Crystal, Symmetry, System, Theory, Remark, Result, experiment
Li4Mg2AuGa, R3m, -, SevenNet-l3i5 (machine-learned potential), -, lowest optical-branch frequency at the BZ center (negative for an imaginary mode) 50.99 1/cm, -
ZrNb₃C₄, "R3̄m, no. 166", "W_Zr defect, 1 of 4 replaced", r²SCAN, -, electronic density of states near the Fermi level (within about 0.4 eV) 0.343 states/eV per atom, -
(010) pyrite-type palladium diselenide surface, -, t_film = 9.5 Å, PBEsol, -, E_surf 0.35 J m⁻², -
Ir₂PtNiSi₄, "Pm, no. 6", -, PBEsol, -, electronic density of states near the Fermi level (within about 0.4 eV) 0.250 states/eV per atom, -
ordered W₀.₅Mo₀.₅Se₂, "P6̄m2, no. 187", -, PBE+D3(BJ), -, lattice parameter a 3.280 Å; lattice parameter c 12.77 Å, -
silicon(IV) oxide, -, "(001) thin film, ca. 9 Å thick", HSE06@PBE, -, computed smallest direct gap 5.696 eV, -
InTe, Fm-3m, "neutral Te vacancy, 32-atom cell", PBEsol, -, electronic density of states near the Fermi level (within about 0.4 eV) 0.397 states/eV per atom, -
Sn2GeSi, R-3m, "Ga substituting for Ge, 12.5% Ga", PBEsol, -, electronic density of states near the Fermi level (within about 0.4 eV) 0.144 states/eV per atom, -
Cd4TeS3, P-43m, "As substituting for S, 1 in 12", PBE, -, computed largest E_g near the Fermi energy 0.416 eV; computed E_LUMO − E_HOMO 0.000 eV, -
thorium(IV) silicate, "I4₁/amd, no. 141", -, MACE-MPA-0 (machine-learned potential), -, elastic constant C44 57.01 GPa; Voigt-Reuss-Hill Poisson ratio ν_VRH 0.328; longitudinal wave speed c_L in a polycrystal 6.048 km/s; polycrystalline shear wave velocity 3.061 km/s; θ_D from elastic constants 426.1 K, -
L10 PdPt, P4/mmm, "(101) surface, 11.4 Å film", PBEsol, -, electronic density of states near the Fermi level (within about 0.2 eV) 2.013 states/eV per atom, -
β-Ga2O3, C2/m, "(001) surface, 22.6 Å film", LDA, -, computed band gap E_g 1.05 eV, "bulk Ga2O3 (β, C2/m): optical gap = 4.7 eV (single crystal, (001) face, UV transmission)"
(001) rutile tungsten(IV) oxide surface, -, t_film = 6.8 Å, WC, -, electronic density of states near the Fermi level (within about 0.2 eV) 0.168 states/eV per atom, -
HfZrTiSe6, P3m1, -, PBE+D3(BJ), doubtful, electronic density of states near the Fermi level (within about 0.4 eV) 0.216 states/eV per atom, -
2H-tantalum disulphide, -, "two-dimensional (2D) nanosheet, number of layers: 1", PBE+D3(BJ), -, E_vac − E_F 5.90 eV, TaS2 (P63/mmc): work function = 5.6 eV
ordered PtS₀.₅Se₁.₅, "P3m1, no. 156", -, r2SCAN+rVV10, doubtful: it includes the strain energy of another functional's geometry, formation energy -0.44 eV per atom, -
(112̄0) Cd₂PCl surface, "R3m, no. 160", t_film = 8.6 Å, r²SCAN, -, electron affinity χ 4.19 eV, -
Na₂AgAs, "Cmcm, no. 63", -, PBE, -, arithmetic mean of the Voigt and Reuss shear moduli 15.63 GPa; VRH-averaged elastic modulus E 39.72 GPa; Voigt-Reuss-Hill Poisson ratio ν_VRH 0.271; longitudinal wave speed c_L in a polycrystal 3.503 km/s; polycrystalline shear wave velocity 1.964 km/s; θ_D from elastic constants 227.4 K, -
(100) CaCdF₄ surface, "Pmmn, no. 59", t_film = 5.8 Å, PBE+D3, doubtful: it includes the strain energy of another functional's geometry, E_surf 0.74 J m⁻², -
Al6As, R-3m, "Ge substituting for Al (next to 5 Al and 1 As), 2.08% Ge", PBE, "doubtful: the average over energy may be far from the value at the Fermi level itself, and can even change the other way", electronic density of states near the Fermi level (within about 0.4 eV) 0.319 states/eV per atom, -
AsGaSe₂Te, "Cm, no. 8", "two-dimensional (2D) nanosheet, number of layers: 1", HSE06, -, computed band gap E_g 0.19 eV, -
(100) RuVO₄ surface, "Cmmm, no. 65", t_film = 9.8 Å, PBEsol, -, E_surf 1.09 J m⁻², -
(112̄0) ordered HgS₀.₅Se₀.₅ surface, "P3m1, no. 156", t_film = 6.4 Å, HSEsol, -, computed band gap E_g 1.97 eV, -
SrCd, Pm-3m, "Ba substituting for Sr, 1 in 16", r²SCAN, -, lattice parameter a 4.052 Å; average distance from the impurity site to the 8 nearest atoms 3.565 Å; volume change per atom 0.886 %, -